Ge2 N4 Sn1 (R3m) / PBE0@PBE / calculated E_g 2.47 eV
hafnium zirconium titanium silicide HfZr4Ti3Si8 (Pm), biaxial ε_∥ = +0.75%, (001) plane / PBE / average DOS within approximately ±0.4 eV of the Fermi level 0.373 states/eV per atom / E_strain 1.697 meV atom⁻¹ / average in-plane stress (σ_xx + σ_yy)/2 (tensile > 0) 2.189 GPa
tetragonal InTe (I4/mcm) / WC / volume per atom 30.6 Å^3/atom [lab value: InTe (Fm-3m): volume = 29.22 Å³/atom (diffraction)]
sodium selenide (Na2Se) (P6_3/mmc), lattice parameters set to Na2S values / PBE+D4 / G_Hill 17.21 GPa / Young's modulus E in the Hill approximation 45.59 GPa / elastic tensor component C11 82.44 GPa / elastic tensor component C12 58.40 GPa / elastic tensor component C13 23.03 GPa
Ge7 S1 Se3 Te3 (Cm) / vdW-DF-cx (remark: doubtful: it includes the strain energy of another functional's geometry) / ΔH_f -0.21 eV/atom
vanadium tin telluride VSnTe4 (P-3m1) / WC / calculated E_g 0.00 eV
NiClI, sheet / PBE / max. atomic spin moment m_s 1.333 μB
C6 Si5 Sn1 (Cm) / r2SCAN (remark: doubtful: it includes the strain energy of another functional's geometry) / ΔH_f -0.09 eV/atom
Se1 Te1 Zn2 (Pm) / Stillinger-Weber (force field) / G_Hill 31.62 GPa / Young's modulus E in the Hill approximation 83.14 GPa / isotropic Poisson ratio (VRH) 0.315 / longitudinal sound velocity v_l (polycrystalline) 4.623 km/s / shear sound speed (polycrystalline) 2.404 km/s / θ_D from the mean sound velocity 271.8 K
indium gallium nitride InGaN2 (P3m1) / PBE / G_Hill 69.39 GPa / Young's modulus E in the Hill approximation 178.4 GPa / elastic tensor component C11 231.1 GPa / elastic tensor component C12 92.94 GPa / elastic tensor component C13 79.28 GPa
indium gallium arsenide In3Ga2As5 (Cm), biaxial ε_∥ = -3%, (100) plane / PBE / maximum first-shell bond length around arsenic 2.677 Å / out-of-plane strain normal to (100) 2.132 %
barium strontium chloride BaSrCl4 (P4/mmm) / PBE / volume per atom 31.4 Å^3/atom
MgPd6Au (P4/mmm) / EAM (force field) / volume per atom 15.7 Å^3/atom
C2 N4 Nb3 Ti3 (P3m1) / LDA / ΔH_f -1.50 eV/atom
Mn2FeNi intermetallic (P4/mmm) / PBEsol / total magnetic moment per atom 1.86 μB per atom
C2 N2 Nb3 Ta1 (Pmm2), biaxial ε_∥ = +1.5%, (001) plane / BLYP / volume per atom 12.0 Å^3/atom